crystal  symmetry  case  theory  remark  computed direct gap E_g,dir [eV]  measured
CuPt-ordered GaAlAs2  R3m  -  HSE06@PBE  -  1.614  -
tetragonal Ba2ZrPbO6  I4/m  +1.6% biaxial strain in (001), no Poisson relaxation  GGA-PBEsol  -  1.937  -
cubic TiGeO4  F-43m  3 GPa  B3PW91  -  6.657  -
tetragonal BaPbHf2O6  P4/mmm  -  PBE0@PBE  -  5.731  -
hexagonal LiO  -  +1.6% [11-20] uniaxial strain  GGA-PBEsol  -  1.982  unstrained LiO (P63/mmc): optical gap 3.0 eV (powder, 295 K, UV/Vis diffuse reflectance)
MoSSe  P-6m2  -  WC  -  0.876  -
monoclinic SnCdO2  P21/m  fixed SnZnO2 cell  r2SCAN+D3(BJ)  doubtful  1.264  -
SnSSe  -  sheet  vdW-DF-C09  -  1.348  -
AgBP2S6  -  nanosheet, +1.5% in-plane biaxial strain  PBE0@PBE  -  2.998  -
rhombohedral CdZnS2  R3m  strained +3.38% in shear between [11-20] and [1-100]  PBEsol+D3(BJ)  -  1.053  -
monoclinic YAlTaNbO8  P2  +1% [010] uniaxial strain  GGA-PBEsol  -  3.493  -
hexagonal LaCl3  P63/m  -  PBE0@PBE  -  7.369  optical gap 6.53 eV (10 K, luminescence excitation spectrum)